Simulation summary

ZrCo2Zn in Fm-3m, substitutional nickel on the cobalt site, 1 in 16
functional: DFT-r2SCAN
a: 5.987 Å
average nearest-neighbor distance at the 8-coordinate dopant site: 2.601 Å
ΔV/V (per-atom volumes): 0.200 %

BeZnSi2As4 in I-4, In substituting for Zn, 1 in 4
functional: DFT-r2SCAN
a: 5.505 Å
unit-cell parameter c: 10.82 Å
average nearest-neighbor distance at the 4-coordinate dopant site: 2.581 Å
ΔV/V (per-atom volumes): 1.466 %

rock-salt indium monotelluride
functional: DFT-r2SCAN
a: 6.228 Å
experiment: a = 6.154 Å

NbPt3 in I4/mmm, substitutional palladium on the platinum site (site 1 of 2), 16.7% Pd
functional: DFT-r2SCAN
a: 3.939 Å
unit-cell parameter c: 8.020 Å
average nearest-neighbor distance at the 12-coordinate dopant site: 2.801 Å
ΔV/V (per-atom volumes): -0.507 %

Bi2Sb4Se3Te6 in Cm
functional: r²SCAN+D3(BJ)
a: 20.52 Å
b: 4.230 Å
unit-cell parameter c: 14.12 Å
theoretical density: 6.683 g/cm3
⟨d_NN⟩: 2.992 Å
angle β between the conventional lattice vectors a and c: 129.3 °

In2Se (indium(I) selenide) in P63/mmc, substitutional cadmium on the indium site, 1 in 16
functional: DFT-r2SCAN
a: 4.189 Å
unit-cell parameter c: 11.10 Å
average nearest-neighbor distance at the 7-coordinate dopant site: 3.088 Å
ΔV/V (per-atom volumes): 0.003 %

V2Rh3 in Immm
functional: DFT-PBEsol
a: 2.705 Å
b: 3.575 Å
unit-cell parameter c: 13.77 Å
theoretical density: 10.24 g/cm3
⟨d_NN⟩: 2.577 Å
shortest interatomic distance d_min: 2.554 Å

Si4CSn3 in Pmm2
functional: DFT-r2SCAN
a: 3.932 Å
b: 7.991 Å
unit-cell parameter c: 5.591 Å
theoretical density: 4.542 g/cm3
⟨d_NN⟩: 2.258 Å
mean Sn–neighbor distance (4 nearest neighbors): 2.578 Å

SrCu3O4 in P4/mmm
functional: DFT-PBEsol
a: 5.445 Å
unit-cell parameter c: 3.543 Å
experiment: SrCu3O4 (P4/mmm): a = 5.42 Å (film, 30 nm, electron diffraction)

Fe3Co2Ni5 in P3m1
functional: DFT-PBEsol
a: 2.460 Å
unit-cell parameter c: 20.17 Å

Tl3TeO3F3 in R3, Cd substituting for Tl (next to 3 F and 3 O), 1 in 9
functional: DFT-r2SCAN
a: 6.129 Å
unit-cell parameter c: 16.94 Å
average nearest-neighbor distance at the 6-coordinate dopant site: 2.260 Å
ΔV/V (per-atom volumes): -3.936 %

CaMgGa2 in P4/mmm, substitutional silver on the magnesium site, 1 in 8
functional: DFT-r2SCAN
a: 3.455 Å
unit-cell parameter c: 7.018 Å
average nearest-neighbor distance at the 8-coordinate dopant site: 2.794 Å
ΔV/V (per-atom volumes): -0.301 %

CaI2 (calcium iodide) in R-3m
functional: r²SCAN+D3(BJ)
a: 4.478 Å
unit-cell parameter c: 21.10 Å

La2ZnGe in Fm-3m, substitutional potassium on the lanthanum site, 1 in 16
functional: DFT-PBEsol
a: 7.386 Å
average nearest-neighbor distance at the 8-coordinate dopant site: 3.274 Å
ΔV/V (per-atom volumes): 0.614 %

Ag3PS4 in Pmn21, Bi substituting for S (site 2 of 3), 1 in 16
functional: DFT-r2SCAN
a: 7.712 Å
b: 6.794 Å
unit-cell parameter c: 6.701 Å
average distance from the dopant atom to the nearest neighboring atom: 2.624 Å
ΔV/V (per-atom volumes): 2.214 %

IrO2 (iridium oxide) in Pa-3, substitutional cadmium on the iridium site, 1 in 16
functional: DFT-r2SCAN
a: 4.906 Å
average nearest-neighbor distance at the 6-coordinate dopant site: 2.174 Å
ΔV/V (per-atom volumes): 1.520 %